Simulation summary

tetragonal diplatinum silicide (#139), +1% uniaxial strain along [110] | PET-OMat-S (machine-learned potential) | energy relative to the unstrained cell 1.038 meV/atom | uniaxial stress, positive in tension 1.882 GPa
tetragonal Li2MgSiTe4 (#121) | DFT-PBEsol | bulk modulus 29 GPa
CClN (I4mm), at 1.5 GPa | HSE06+D3 | lattice constant a 4.738 Å | lattice constant c 5.548 Å | density 1.639 g/cm³ | mean distance to the nearest neighbour 1.304 Å
hexagonal SnNi3, +2% uniaxial strain along [0001] | MACE-MPA-0 (machine-learned potential) | volume 13 Å³/atom; vs experiment: unstrained SnNi3 (P63/mmc): volume = 12.89 Å³/atom (diffraction)
cubic RhRb3H6 (#225) | HSEsol | calculated smallest direct gap 4.582 eV
PtNi (R-3m), spins ferromagnetic | RPA@PBEsol (remark: doubtful: it includes the strain energy of another functional's geometry) | energy of formation -0.1 eV/atom; vs experiment: PtNi (P4/mmm): formation enthalpy = -19 kJ/mol (298 K, calorimetry)
MnPd2PtNi4 (P4/mmm) | DFT-r2SCAN | volume 13 Å³/atom
monoclinic ordered Al0.5In0.5TaO4 (#8) | PET-OMat-S (machine-learned potential) | volume 13 Å³/atom
tetragonal HgPbSTe (#119) | DFT-PBEsol | energy of formation -0.2 eV/atom
C3H5P3O8 (Cmc21) | HSE06+D3(BJ) | energy of formation -1.1 eV/atom
trigonal PbZnSeTe (#156) | SCAN | mean electron mass 0.45 m_e
monoclinic TaPtF6 (#12), -2.4% biaxial strain in the (100) plane | rev-vdW-DF2 | volume 15 Å³/atom
tetragonal Cr7Si (#139) | MACE-MPA-0 (machine-learned potential) | elastic constant C44 101.9 GPa | Poisson's ratio (Hill average) 0.286 | longitudinal speed of sound in a polycrystal 7.083 km/s | transverse speed of sound in a polycrystal 3.880 km/s | elastic Debye temperature 569.5 K
orthorhombic CoW5 (#65) | PET-OMat-S (machine-learned potential) | volume 15 Å³/atom
orthorhombic ordered Mg0.25Cd0.75O (#47) | MN15-L | calculated smallest direct gap 0.530 eV
Rb2TeO2F4 (I4/m), -1.5% uniaxial strain along [100] | evGW@r2SCAN | onset of strong absorption (10 per μm) 9.418 eV | reflectance at 589 nm 2.892 % | refractive index at 589 nm 1.410 | extinction coefficient at 589 nm 0.000 | refractive index at 193 nm 1.469 | extinction coefficient at 193 nm 0.000
TmMg3 (Pm-3m) | DFT-PBEsol | density 3.949 g/cm³ | mean distance to the nearest neighbour 3.301 Å | lattice constant a 4.668 Å | mean distance from the Mg site to its 12 nearest neighbours 3.301 Å
Ca3RhCu (P21/m), -0.8% biaxial strain in the (100) plane | DFT-r2SCAN | energy relative to the unstrained cell 0.808 meV/atom | mean in-plane stress, positive in tension -0.579 GPa
orthorhombic ordered PbS0.5Se0.5 (#31) | DFT-r2SCAN | lattice constant a 4.295 Å | lattice constant b 12.18 Å | lattice constant c 4.318 Å | density 7.730 g/cm³ | mean distance to the nearest neighbour 2.971 Å | shortest distance from Pb to another atom 2.929 Å
monoclinic Cu5NiCo4 (#8) | DFT-PBEsol | volume 11 Å³/atom
hexagonal krypton (#194) | rVV10 | calculated smallest direct gap 6.750 eV; vs experiment: Kr (solid, Fm-3m): band gap = 11.7 eV (from Wannier series limit, n=2 and 3 lines, optical exciton series)
Pd5Al (Cmmm) | MS-B86bl (remark: doubtful: it includes the strain energy of another functional's geometry) | energy of formation -0.5 eV/atom
orthorhombic AlCuNb (#74) | DFT-HSE06 | density of states within about 0.2 eV of the Fermi level 0.392 states/eV per atom | shear modulus (Hill average) 102.5 GPa | Young's modulus (Hill average) 254.6 GPa | Poisson's ratio (Hill average) 0.242 | longitudinal speed of sound in a polycrystal 6.570 km/s | transverse speed of sound in a polycrystal 3.834 km/s
monoclinic SnZr2SSe5 (#8) | PET-MAD-S 1.6+D3(BJ) (machine-learned potential) | volume 25 Å³/atom
SiAl2C (R-3m) | DFT-PBEsol | volume 14 Å³/atom
monoclinic MnTiTe4 (#12), at 6 GPa | r2SCAN+rVV10 | net moment 0.6 μB/atom
AgFeSnSe4 (Imma), +1% biaxial strain in the (001) plane | DFT-r2SCAN | net moment 0.1 μB/atom
triclinic C10H15N3O8 (#1), at 2 GPa | TASK (remark: doubtful) | hole mass (harmonic mean over directions) 3.621 m_e
monoclinic SbSe2 (#12), +2% biaxial strain in the (001) plane | r2SCAN+D3(BJ) | energy relative to the unstrained cell 3.310 meV/atom | mean in-plane stress, positive in tension 0.936 GPa
Cu6SnMoS8 (F-43m), +3.6% shear strain between [110] and [001] | DFT-r2SCAN | hole mass (harmonic mean over directions) 0.604 m_e | energy relative to the unstrained cell 2.639 meV/atom | shear stress 1.171 GPa
monoclinic AlAgSe2O8 (#12), at 4 GPa | DFT-HSE06 | calculated band gap 3.9 eV
tetragonal InZn2Gd2 (#127) | DFT-r2SCAN | elastic constant C13 52.10 GPa | elastic constant C33 95.70 GPa | elastic constant C44 46.51 GPa | largest spin moment on one atom 7.317 μB | Poisson's ratio (Hill average) 0.262 | longitudinal speed of sound in a polycrystal 3.786 km/s